Simulation summary

| Crystal | Symmetry | Case | Functional | Remark | Result | experimental value |
|---|---|---|---|---|---|---|
| HfZrTi2As2 | Cmcm, orthorhombic | - | DFT-PBEsol | - | formation energy -1.0 eV per atom | - |
| BaMg2Si2(100) slab | I4/mmm, tetragonal | 6.9 Å thick layer | DFT-HSE06 | - | calculated band gap 0.0 eV | - |
| Ti3WAl2C2 | P3m1, trigonal | - | DFT-r2SCAN | - | lattice constant a 3.030 Å; lattice constant c 13.65 Å | - |
| AcZnPO | P4/nmm, tetragonal | - | DFT-r2SCAN | - | calculated widest gap near the Fermi level 0.747 eV; calculated gap between filled and empty levels 0.747 eV | - |
| W9Tl2Si16 | P1 | far pair | LAK | doubtful: it includes the strain energy of another functional's geometry | interaction energy of the pair (negative for attraction) -0.462 eV | - |
| Ag2CdSiS4 | Pmn21 | As substituting for S (site 1 of 3), 1 in 16 | TM | doubtful: it includes the strain energy of another functional's geometry | substitution energy 1.7 eV | - |
| Hf2ZrCo4Si4 | Immm, orthorhombic | - | DFT-PBEsol | - | calculated band gap 0.0 eV | - |
| Sr2Cu4InGe3 | P-4m2, tetragonal | neutral point defect v_Cu (site 1 of 3), 30-atom cell, chemical potentials of the pure elements | SevenNet-l3i5 (machine-learned potential) | - | formation energy 0.6 eV | - |
| TiNi2Cu | Pmmn | (001) surface, 13.1 Å film | DFT-PBEsol | - | density of states within about 0.2 eV of the Fermi level 0.620 states/eV per atom | - |
| RhSn4 | P4/nbm, tetragonal | - | PET-OMat-S (machine-learned potential) | - | elastic constant C44 29.15 GPa; Poisson's ratio (Hill average) 0.295; longitudinal speed of sound in a polycrystal 3.328 km/s; transverse speed of sound in a polycrystal 1.794 km/s; elastic Debye temperature 206.4 K | RhSn4 (P3121): Debye temperature 270 K (single crystal, calorimetric, low-temperature specific heat) |
| Ni2Co3Cu3Al8 | Amm2, orthorhombic | - | MACE-MPA-0 (machine-learned potential) | - | transverse speed of sound in a polycrystal 3.357 km/s; elastic Debye temperature 486.1 K | - |
| NbMoSe4 | - | neutral Nb vacancy in a sheet, 36-atom cell | DFT-r2SCAN | - | density of states within about 0.4 eV of the Fermi level 0.418 states/eV per atom | - |
| Ba2Se3 | P-1 | - | GLLB-SC | - | calculated smallest direct gap 2.545 eV | - |
| ScTi3As2 | I4mm | neutral As-on-Ti antisite (5-fold site), 30-atom cell, from the pure elements | PET-OMat-S (machine-learned potential) | - | formation energy 2.2 eV | - |
| Zr5Rh2Pt | Fmmm, orthorhombic | point defect Fe_Rh, 1 of 8 replaced | DFT-HSE06 | - | density of states within about 0.4 eV of the Fermi level 0.761 states/eV per atom | - |
| V2In(110) slab | I4/mmm, tetragonal | 6.7 Å thick layer | DFT-PBEsol | - | calculated band gap 0.0 eV | - |
| Ti4CrAlN2 | P-6m2, hexagonal | neutral point defect Cr_Al, 32-atom cell, chemical potentials of the pure elements | mBEEF | doubtful: it includes the strain energy of another functional's geometry | formation energy 1.6 eV | - |
| ScPdNiGa | F-43m, cubic | - | PBEsol+DMFT | - | largest lasting moment of a d shell in the paramagnet 0.098 μB; largest instantaneous moment of a d shell 1.001 μB; mass enhancement of the quasiparticles 1.193 | - |
| RuTlF6 | R-3, rhombohedral | point defect Ir_Ru, 1 of 4 replaced | DFT-r2SCAN | - | lattice constant a 5.518 Å; lattice constant c 15.49 Å; mean distance from the doped site to its 6 nearest neighbours 1.891 Å; change in volume per atom -0.129 % | - |
| zinc blende ZnS | F-43m, cubic | point defect Co_Zn, 12.5% Co doping | DD-r2SCANH | doubtful: the step to a band edge, which was taken from another method's bands, may not hold here | calculated widest gap near the Fermi level 3.564 eV; calculated gap between filled and empty levels 3.564 eV | ZnS (sphalerite, F-43m): band gap 3.8 eV (p-type) |
| Ba2Cu2HfS5(010) slab | C2/m, monoclinic | 7.8 Å thick layer | DFT-r2SCAN | - | mean distance to the nearest neighbour 2.450 Å; distance between the film's outermost nuclei 6.939 Å; shortest distance between two atoms 2.214 Å | - |
| Ir5Rh4 | I4/mmm, tetragonal | - | DFT-r2SCAN | - | volume 14 Å³ per atom | - |
| Sc3NO3 | P21/m, monoclinic | - | DFT-r2SCAN | - | formation energy -3.3 eV per atom | - |
| Ag4Cu(110) slab | P4/mmm, tetragonal | 4.0 Å thick layer | DFT-r2SCAN | - | work function 4.2 eV | - |